{"compound": "Cu2Cd2SnSe5", "space_group": "C2", "system": "no spin", "method": "r2SCAN+rVV10", "cell volume per atom [Å³/atom]": 25.0}
{"compound": "Sb2O3", "space_group": "Fd-3m", "experiment": "volume 17.34 Å³/atom (diffraction)", "method": "r2SCAN+rVV10", "cell volume per atom [Å³/atom]": 17.1}
{"compound": "Mn9FeZnAl4B10", "space_group": "Amm2", "method": "DFT (PBEsol)", "cell volume per atom [Å³/atom]": 8.9}
{"compound": "PdTaBO6", "space_group": "P21/c", "method": "r2SCAN meta-GGA", "cell volume per atom [Å³/atom]": 10.5}
{"compound": "CaSiO3", "space_group": "R-3", "experiment": "CaSiO3 (P-1): volume 13.26 Å³/atom (diffraction)", "method": "r2SCAN meta-GGA", "cell volume per atom [Å³/atom]": 10.5}
{"compound": "Ru2TaIn", "space_group": "Fm-3m", "method": "r2SCAN meta-GGA", "cell volume per atom [Å³/atom]": 15.8}
{"compound": "CrSe", "space_group": "P4₂/mmc, tetragonal", "experiment": "CrSe (P63/mmc): volume 17.97 Å³/atom (diffraction)", "method": "r2SCAN meta-GGA", "cell volume per atom [Å³/atom]": 23.9}
{"compound": "Li₂SnV₂O₆", "space_group": "Pnma, orthorhombic", "method": "r2SCAN+U", "cell volume per atom [Å³/atom]": 10.1}
{"compound": "TiVSn", "space_group": "P63/mcm", "method": "r2SCAN meta-GGA", "cell volume per atom [Å³/atom]": 17.4}
{"compound": "Cr₂Mo₂Te₅", "space_group": "P-1, triclinic", "method": "r2SCAN+rVV10", "cell volume per atom [Å³/atom]": 25.0}
{"compound": "MnSi₂", "space_group": "Cmcm, orthorhombic", "method": "r2SCAN meta-GGA", "cell volume per atom [Å³/atom]": 11.8}
{"compound": "MnZn₂Ga₂P₄", "space_group": "Cm, monoclinic", "method": "r2SCAN+rVV10", "cell volume per atom [Å³/atom]": 18.3}
{"compound": "Cu3Ge2Sb5", "space_group": "P4/mmm", "method": "r2SCAN+rVV10", "cell volume per atom [Å³/atom]": 22.8}
{"compound": "FeAlO₃", "space_group": "P2/c, monoclinic", "experiment": "FeAlO3 (Pna21): volume 9.82 Å³/atom (30 K, diffraction)", "method": "r2SCAN+U", "cell volume per atom [Å³/atom]": 9.3}
{"compound": "BaFe₂TeO₆", "space_group": "Cmc2₁, orthorhombic", "method": "r2SCAN meta-GGA", "cell volume per atom [Å³/atom]": 13.2}
{"compound": "Zr₂Nb₄Mn₁₂Ga₉C₉", "space_group": "C2/m, monoclinic", "method": "DFT (PBEsol)", "cell volume per atom [Å³/atom]": 11.4}
{"compound": "BeGe2P2", "space_group": "Pnna", "method": "r2SCAN+rVV10", "cell volume per atom [Å³/atom]": 18.9}
{"compound": "Ba₂RuO₆", "space_group": "Cmcm, orthorhombic", "method": "r2SCAN meta-GGA", "cell volume per atom [Å³/atom]": 14.4}
{"compound": "CaCo₂B₂N", "space_group": "I4/mmm, tetragonal", "method": "r2SCAN meta-GGA", "cell volume per atom [Å³/atom]": 10.3}
{"compound": "Ti₂TaC", "space_group": "C2/m, monoclinic", "method": "r2SCAN meta-GGA", "cell volume per atom [Å³/atom]": 14.5}
{"compound": "V₃PdSb₃", "space_group": "C2, monoclinic", "method": "r2SCAN+rVV10", "cell volume per atom [Å³/atom]": 18.6}
{"compound": "IrTa₂O₇", "space_group": "C2/c, monoclinic", "method": "r2SCAN+rVV10", "cell volume per atom [Å³/atom]": 11.4}
{"compound": "YPO₄", "space_group": "P-4m2, tetragonal", "experiment": "YPO4 (I41/amd): volume 11.94 Å³/atom (diffraction)", "method": "r2SCAN meta-GGA", "cell volume per atom [Å³/atom]": 15.9}
{"compound": "Ti3Mo", "space_group": "Fm-3m", "method": "r2SCAN meta-GGA", "cell volume per atom [Å³/atom]": 16.5}